First-principles data

| crystal | space group | case | functional | remark | result | measured |
|---|---|---|---|---|---|---|
| rhombohedral LiMoP2 | R-3m | - | r2SCAN+rVV10 | - | calculated least direct gap 0.82 eV | - |
| RbTaCl6 | F-43m | temperature: 600, doping: 21 | r2SCAN | - | conductivity mass with 10²¹ electrons per cm³ at 600 K 3.85 mₑ; complexity factor with 10²¹ electrons per cm³ at 600 K 1.1; peak power factor with electrons at 600 K for 10 fs along the best axis 24.4 μW/(cm K²); conductivity mass with 10²¹ holes per cm³ at 600 K 2.75 mₑ; complexity factor with 10²¹ holes per cm³ at 600 K 2.2; peak power factor with holes at 600 K for 10 fs along the best axis 39.2 μW/(cm K²) | - |
| GeH2 | Cmcm | - | r2SCAN+rVV10 | - | net magnetic moment 0.0 μB/atom | - |
| hexagonal PbTe | P63/mmc | - | HSE06 | - | calculated band gap 0.8 eV | PbTe (rock salt, Fm-3m): band gap 0.19 eV (4 K, earlier experiment) |
| monoclinic CsLiHf2S5 | Cm | - | r2SCAN+rVV10 | without LO-TO splitting | highest zone-center phonon frequency 416 cm-1 | - |
| orthorhombic K2TiTe2Se | Cmc21 | - | r2SCAN+rVV10, at 0 K, by one route | - | spontaneous polarisation 9.0 μC/cm² | - |
| tetragonal Zr2Os | I4/mcm | - | PBEsol with the coupling to phonons | - | Sommerfeld coefficient γ 8.75 mJ/(mol K²) | - |
| rhombohedral LuAlF6 | R-3 | - | r2SCAN | without LO-TO splitting | highest zone-center phonon frequency 652 cm-1 | - |
| HfSeS | R3m | - | derived from a calculation of effective masses (r2SCAN on HSE06+D3's structure, without spin-orbit coupling) | - | mean hole mass within the layers in r2SCAN 0.33 mₑ | - |
| BaSn(BO3)2 | R-3 | - | r2SCAN | - | volume 13 Å³/atom | - |
| cubic PaNi2 | Fd-3m | - | PBEsol, Reuss's bound at 300 K | - | Reuss bulk modulus at 300 K by PBEsol 171.3 GPa | - |
| trigonal PbF2 | P-3m1 | start: r²SCAN | G₀W₀@r2SCAN | - | least direct gap by G0W0 from r2SCAN 5.37 eV; excess of the least direct gap over the band gap by G0W0 from r2SCAN 0.97 eV | PbF2 (cubic, Fm-3m): band gap 5.0 eV |
| AlBr3 | P21/c | - | r2SCAN+rVV10 | - | density 3.45 g/cm³; energy above competing phases 23 meV/atom; cohesive energy 3.26 eV/atom | density 3.2 g/cm³ (given as relative density), cohesive energy 2.95 eV per atom (heats of formation) |
| ErZnGa | P63mc | - | r2SCAN | - | density 8.68 g/cm³; energy above competing phases -64 meV/atom; states at Fermi level 0.12 per eV per atom | - |
| KBS3 | Cc | - | r2SCAN | - | volume 22 Å³/atom | - |
| ScTeI | Pmmn | - | an optimally tuned hybrid (PBE-based) | - | tuned share of exact exchange at short range 29.6 %; spread of the Wannier function that it's tuned on 3.21 Å² | - |